{"compound": "ZrPtP2Cl2", "space_group": "Pm", "system": "uniaxial [100] strain of +1%, laterally clamped", "method": "PBE+D3(BJ)", "calculated smallest direct gap [eV]": 0.198}
{"compound": "ScGa2AlO6", "space_group": "Cm", "method": "DFT-LDA", "calculated smallest direct gap [eV]": 3.491}
{"compound": "ordered Mg0.5Zn0.5O", "space_group": "P-4m2", "system": "-3% biaxial (001) strain at constant perpendicular cell length", "method": "GW (G0W0 from PBE)", "calculated smallest direct gap [eV]": 4.120, "experiment": "Mg0.5Zn0.5O (alloy, P63mc): band gap = 4.5 eV (film)"}
{"compound": "cadmium chloride (CdCl2)", "space_group": "R-3m", "system": "+1.5% biaxial (0001) strain at constant perpendicular cell length", "method": "DFT-LDA", "calculated smallest direct gap [eV]": 3.224, "experiment": "unstrained CdCl2 (R-3m): band gap = 6.4 eV (single crystal, near-normal-incidence reflectance)"}
{"compound": "Ge3Si3N8", "space_group": "P-6", "system": "-2% biaxial strain in the (0001) plane", "method": "PW91", "calculated smallest direct gap [eV]": 3.531}
{"compound": "WCrS2Se2", "space_group": "P3m1", "method": "DFT (PBEsol)", "remark": "doubtful: the gap is so narrow that the bands may be crossed or inverted", "calculated smallest direct gap [eV]": 0.574}
{"compound": "ordered AlP0.25As0.5Sb0.25", "space_group": "Pm", "method": "WC", "calculated smallest direct gap [eV]": 0.895}
{"compound": "Rb2CuSbCl6", "space_group": "P-3m1", "method": "DFT (PBE)", "calculated smallest direct gap [eV]": 1.872}
{"compound": "MgTaNbO6", "space_group": "P-421m", "system": "-3% biaxial strain in the (100) plane", "method": "DFT (PBEsol)", "calculated smallest direct gap [eV]": 2.594}
{"compound": "ordered W0.75Mo0.25Se1.25Te0.75", "space_group": "Pm", "system": "+5.4% [010]/[001] shear strain", "method": "B3LYP", "remark": "doubtful: the step to a band edge, which was taken from another method's bands, may not hold here", "calculated smallest direct gap [eV]": 1.569}
{"compound": "Y2NF2Br", "space_group": "P-6m2", "method": "HSE06@PBE", "calculated smallest direct gap [eV]": 4.076}
{"compound": "ordered CdS0.25Se0.5Te0.25", "space_group": "P3m1", "method": "HSE06 hybrid DFT", "calculated smallest direct gap [eV]": 0.774}
{"compound": "cubic PbTiO3", "space_group": "Pm-3m", "method": "mBJ", "calculated smallest direct gap [eV]": 2.224}
{"compound": "Pb2CdS2Se", "space_group": "P-3m1", "method": "HSE06@PBE", "calculated smallest direct gap [eV]": 1.162}
{"compound": "CdHgTe2", "space_group": "P-4m2", "method": "HSE06 hybrid DFT", "calculated smallest direct gap [eV]": 0.573}
{"compound": "WSTe", "space_group": "R3m", "method": "GW (G0W0 from PBEsol)", "calculated smallest direct gap [eV]": 1.788}
{"compound": "In4Sb3P", "space_group": "P-43m", "method": "B3LYP+D3(BJ)-ATM", "calculated smallest direct gap [eV]": 0.730}
{"compound": "zinc-blende ZnS", "method": "DFT (PBEsol)", "calculated smallest direct gap [eV]": 2.087, "experiment": "band gap = 3.6 eV (β, 0 K)"}
{"compound": "lead telluride (PbTe)", "space_group": "Fm-3m", "method": "HSEsol", "calculated smallest direct gap [eV]": 0.948, "experiment": "smallest direct gap = 0.32 eV (rocksalt, 300 K, direct)"}
{"compound": "Mg3Y2P4", "space_group": "P-43m", "system": "at the lattice parameters of Mg3Y2As4", "method": "mBJ", "calculated smallest direct gap [eV]": 2.363}
{"compound": "LaAgO2", "space_group": "R-3m", "method": "HSE06@PBE", "calculated smallest direct gap [eV]": 4.549}
{"compound": "YInAlN3", "space_group": "C2/m", "method": "DFT (PBEsol)", "calculated smallest direct gap [eV]": 1.717}
{"compound": "AgCuI2", "space_group": "R-3m", "method": "HSE06+D3(BJ)", "remark": "doubtful: the step to a band edge, which was taken from another method's bands, may not hold here", "calculated smallest direct gap [eV]": 1.349}
{"compound": "BeY3PS4", "space_group": "P-43m", "system": "under biaxial strain of -4.5% in the (001) plane", "method": "DFT (PBE)", "calculated smallest direct gap [eV]": 1.417}